DFT results

At the DFT (LDA) level, NaCuCl₂ (No. 156) shows a CBM effective mass of 0.32 m_0.
According to r2SCAN+D3(BJ), Al₈N₅P₃ (No. 156) has a mean atomic volume of 16.6 A^3/atom.
According to SevenNet-l3i5+D3(BJ) (machine-learned potential), lanthanum scandate (LaScO₃) (No. 156) (remark: without LO-TO splitting) has a top zone-centre optical mode of 563 1/cm.
According to SevenNet-l3i5 (machine-learned potential), Sn2CoTaO6 (Fm-3m) has a lowest zone-center optical phonon frequency (negative if imaginary) of -193.9 1/cm.
At the optB88-vdW level, In3AlN4 (Pm) (-0.75% biaxial strain in the (100) plane) shows a CBM effective mass of 0.08 m_0.
According to DFT-PBEsol, Si₅GeN₈ (No. 6) (+2.4% uniaxial strain parallel to [010]) has a distance from nitrogen to the furthest atom in its first coordination sphere of 1.837 angstrom and an average Poisson strain of -0.466 %.
At the DFT-PBE level, H₂CuSiO₄ (No. 6) shows a max. atomic spin moment ms of 0.742 μ_B.
According to DFT-PBE, wurtzite indium antimonide (at 3 GPa) has a mean atomic volume of 33.8 A^3/atom. Experimentally, InSb (F-43m) at ambient pressure has a volume of 33.98 Å³/atom (diffraction).